the Ni2Y5 (201) surface (space group C2/c) (without spin polarization) was studied in r2SCAN, where its E_vac − EF equals 3.2 eV.
Within SCAN, Sr2Pa2O7 (space group Fd-3m) is found to have a theoretical density of 6.88 g/cm3.
Within r2SCAN, Mn3N (space group Cmmm) is found to have a modulus of rigidity of 82 GPa and a Young's modulus of 198 GPa.
Mg4B6O13 (space group I-43m) was studied in a calculation of effective masses (r²SCAN on HSE06's structure, without spin-orbit coupling), where its energy separation to the next band at the valence band maximum equals 0.23 eV.
Within HSE06, LaNb3O6 (space group P63/mcm) is found to have a calculated direct band gap of 2.10 eV.
Within r2SCAN, Zn3AgCa2As4 (space group P-3m1) is found to have a bulk modulus B of 64 GPa.
A dilute Si impurity in Re2B3 (space group P63/mmc) was studied in r2SCAN, where its B-site substitutional solution enthalpy of Si equals 0.93 eV, its E_sol(Si_B) at the solubility limit equals 1.55 eV and its relaxation volume of Si on the B site equals 8.0 Å³.
Within r2SCAN, a neutral vacancy on the aluminum sublattice in AlHf3C2 (space group R-3m) (Al-rich chemical potentials) is found to have a defect formation energy of 2.9 eV.
Within r²SCAN+rVV10, AuCu3I4 (space group P-43m) is found to have a theoretical density of 6.58 g/cm3, a decomposition energy (negative if stable) of 110 meV/atom and an energy of cohesion of 2.83 eV per atom.
Sc4CoRu3 (space group I4/mmm) was studied in r2SCAN, where its modulus of rigidity equals 59 GPa and its Young's modulus equals 154 GPa.
Within r²SCAN+rVV10, the Cs2N3I (100) surface (space group I4/mmm) is found to have an E_vac − E_VBM of 4.9 eV.
Within r2SCAN, silver nickelate (space group Pmmn) is found to have a maximum local moment m_max of 0.77 μB, a saturation magnetic polarisation Js of 0.00 T, a magnitude of the spin polarisation P at the Fermi energy of 0.00 % and an energy gain of the FM state over the most stable alternative spin configuration of -73 meV per magnetic atom. When AgNiO2 (2H delafossite, charge-ordered tripled cell, P6322) is measured, the ordered moment is 1.552 μB (for Ni, 4 K, neutron powder diffraction).
Within r²SCAN+rVV10, Ru4W2Ta3KAs2 (space group P4/mmm) is found to have a theoretical density of 12.43 g/cm3, a decomposition energy (negative if stable) of 236 meV/atom, an energy of cohesion of 6.47 eV per atom and a density of states at the Fermi level of 0.61 per eV per atom.
Within r2SCAN, Os3ReHf4 (space group Im-3m) is found to have a calculated bandgap of 0.0 eV.
Al2MgSe4 (space group R-3m) (element: Se) was studied in r²SCAN+rVV10, where its E_f(V_Se) at the surface equals 4.37 eV.
The (010) surface of MgBe2S3 (space group Cmc21) was studied in r²SCAN+rVV10, where its E_surf equals 0.7 J/m².